First-principles data

BeMgSn₂As₄ in I-42m
functional: r2SCAN+SOC
formation energy: -0.32 eV/atom

TaWNb₄ in Cmmm
functional: OFR2
volume: 17.3 Å³/atom

CdHg₂ZnTe₄ in P-4m2, -2% equibiaxial strain in (110)
functional: PBEsol
lowest optical phonon at the zone centre (negative if imaginary): 22.22 cm⁻¹

YAu₂In in Fm-3m, in the ZrAu₂In lattice
functional: WC
remark: doubtful
mean Fermi velocity: 8.496 10⁵ m/s

CuFeSe₂ in P-4m2
functional: rVV10
remark: not the ground state
magnetic moment: 0.86 μB/atom

ZrAuZn₄ in P6/mmm, +1.6% equibiaxial strain in (11-20), other strain components zero
functional: PBEsol
remark: without LO-TO splitting
highest zone-center phonon: 219 cm-1

KZrF₅ in Immm, -0.5% equibiaxial strain in (001)
functional: SG4
volume: 20.5 Å³/atom
experimental value: unstrained KZrF5 (P-1): volume = 13.64 Å³/atom (293 K, diffraction)

Ca₂HgO₂Cl₂ in C2/m
functional: r2SCAN
theoretical band gap: 3.88 eV